Computed values

[MACE-MPA-0 (machine-learned potential)] tetragonal AuAg3 (I4/mmm, #139), -3% (001) biaxial strain: volume = 17.7 Å^3/atom
[optB86b-vdW] trigonal RbKZn2P2 (P-3m1, #164) (remark: without LO-TO splitting): ω_max(Γ) = 313 cm^-1
[PET-OMat-S (machine-learned potential)] tetragonal GaAs (gallium(III) arsenide) (P4_2/mnm, #136): volume = 25.2 Å^3/atom [measured: GaAs (F-43m): volume = 22.59 Å³/atom (diffraction)]
[DFT (r2SCAN)] Pb2SeTe (R-3m), -3% biaxial strain in the (0001) plane: energy relative to the unstrained structure = 12.91 meV atom⁻¹, direction-averaged in-plane stress σ_ip (positive for tension) = -2.205 GPa